Calculated properties

NiAs-type barium monoxide, -3% biaxial strain in the (11-20) plane | r2SCAN (remark: without LO-TO splitting) | top optical phonon: 450 cm⁻¹ [measured: unstrained BaO (Fm-3m): highest zone-centre phonon 146 cm⁻¹ (infrared TO mode)]
Hf₅Mo (Cmmm, #65) | r2SCAN (remark: without LO-TO splitting) | top optical phonon: 194 cm⁻¹
Rb₂YH₅ (I4mm, #107) | PBEsol (remark: without LO-TO splitting) | top optical phonon: 1310 cm⁻¹
BaAu₃B₂ (P6/mmm, #191) | PET-MAD-S 1.6 (machine-learned potential) (remark: without LO-TO splitting) | top optical phonon: 358 cm⁻¹
K₆Zn₃O (C2/m, #12) | MACE-MPA-0 (machine-learned potential) (remark: without LO-TO splitting) | top optical phonon: 252 cm⁻¹
IrAuCu₂ (R3m, #160) | PET-OMat-S (machine-learned potential) (remark: without LO-TO splitting) | top optical phonon: 239 cm⁻¹
ordered Mg₀.₅Zn₀.₅S₀.₇₅Te₀.₂₅ (Amm2, #38), -2.4% uniaxial strain along [010] | PBEsol (remark: without LO-TO splitting) | top optical phonon: 388 cm⁻¹
zirconium trialuminide (Pm3̄m, #221), at 12 GPa | MACE-MPA-0 (machine-learned potential) (remark: without LO-TO splitting) | top optical phonon: 388 cm⁻¹
indium(II) sulfide (Pnnm, #58), -3% biaxial strain in the (010) plane | PBEsol (remark: doubtful: it relaxed to a cell whose proportions differ from the given one's by over 8%; without LO-TO splitting) | top optical phonon: 309 cm⁻¹ [measured: unstrained InS (Pnnm): highest zone-centre phonon 317.6 cm⁻¹ (single crystal, 300 K, Raman scattering)]
B20 MnSi (P213), +2.25% biaxial strain in the (001) plane | PBEsol (remark: without LO-TO splitting) | top optical phonon: 462 cm⁻¹ [measured: unstrained MnSi (P213): highest zone-centre phonon 452 cm⁻¹ (single crystal, 17 K, Raman scattering)]
YNbSe₄ (C2/c, #15), +2% biaxial strain in the (010) plane, other dimensions held | r2SCAN (remark: without LO-TO splitting) | top optical phonon: 270 cm⁻¹
WAlO₄ (Cmmm, #65), -1% biaxial strain in the (001) plane | r2SCAN (remark: without LO-TO splitting) | top optical phonon: 914 cm⁻¹